Computed values

K2P2S6 in Immm by r2SCAN → E_f -0.79 eV atom⁻¹
orthorhombic Rh3SrSi2 in Imma, No. 74 by r2SCAN → E_f -0.95 eV atom⁻¹
orthorhombic Sn7Ag24Rh in Imm2, No. 44 by r2SCAN → E_f 0.04 eV atom⁻¹
tetragonal SiO2 in I-42d, No. 122 by r²SCAN+rVV10 → E_f -3.04 eV atom⁻¹ [experiment: SiO2 (P3121): formation enthalpy = -3.147 eV/atom (298 K, Kubaschewski thermochemical tables)]
monoclinic Al2Hg3Se6 in C2, No. 5 by r2SCAN → E_f -0.61 eV atom⁻¹
rhombohedral V7OsAg8F48 in R-3, No. 148 by r2SCAN → E_f -2.47 eV atom⁻¹
tetragonal Nb30Hf6C36O in P-4m2, No. 115, spin-restricted by r2SCAN → E_f -0.68 eV atom⁻¹
hexagonal ZnTi4N2 in P63/mmc, No. 194 by r2SCAN → E_f -1.26 eV atom⁻¹
orthorhombic AlNi2Ca in Pmma, No. 51 by r2SCAN → E_f -0.29 eV atom⁻¹
trigonal Cr2AlO6 in P321, No. 150 by r2SCAN → E_f -2.29 eV atom⁻¹
LuZrCN in P4/mmm by r2SCAN → E_f -1.47 eV atom⁻¹
Y5Ge4 in Pnma by PBEsol → E_f -0.95 eV atom⁻¹
orthorhombic FeLi2I4 in Pnma, No. 62 by r2SCAN → E_f -0.91 eV atom⁻¹
BaV10O17 in C2/c by r²SCAN+U → E_f -2.61 eV atom⁻¹
orthorhombic Pt2MgGe in Cmcm, No. 63 by r2SCAN → E_f -0.66 eV atom⁻¹
monoclinic Bi6O8S in C2/m, No. 12 by HSE06 → E_f -0.96 eV atom⁻¹
orthorhombic TaBi3O7 in C2221, No. 20 by r²SCAN+rVV10 → E_f -1.95 eV atom⁻¹
rhombohedral AlNi3O6 in R3, No. 146 by r2SCAN → E_f -1.59 eV atom⁻¹
Sc15NbGe32 in Cm by r2SCAN → E_f -0.56 eV atom⁻¹
rhombohedral Cu3ErS3 in R-3, No. 148 by HSE06 → E_f -1.05 eV atom⁻¹
monoclinic CoLa4Si5O18 in Pm, No. 6 by r2SCAN → E_f -3.09 eV atom⁻¹
SrNdCuGaO5 in Cm by r2SCAN → E_f -2.47 eV atom⁻¹
CaMgBi in I4/mmm by r²SCAN+rVV10 → E_f -0.73 eV atom⁻¹
rhombohedral BiSc2Se in R-3m, No. 166 by r2SCAN → E_f -1.29 eV atom⁻¹
monoclinic VZn7Cd24O32 in Cm, No. 8 by r2SCAN → E_f -1.33 eV atom⁻¹
ilmenite-type AgSbO3 by r2SCAN → E_f -1.13 eV atom⁻¹
AuCu3-type ScIn3 in Pm-3m by r²SCAN+rVV10 → E_f -0.41 eV atom⁻¹
tetragonal Bi2AgAc in P4/nmm, No. 129 by r²SCAN+rVV10 → E_f -0.68 eV atom⁻¹
monoclinic Bi7Lu8SiO32 in C2, No. 5 by r²SCANh → E_f -2.24 eV atom⁻¹
orthorhombic Al4Ag4Sc3 in Immm, No. 71 by r2SCAN → E_f -0.27 eV atom⁻¹
tetragonal Sn2ZnCdCu4S8 in P-42m, No. 111 by r²SCAN+rVV10 → E_f -0.54 eV atom⁻¹
monoclinic MnLu4S7 in C2/m, No. 12 by r2SCAN → E_f -2.07 eV atom⁻¹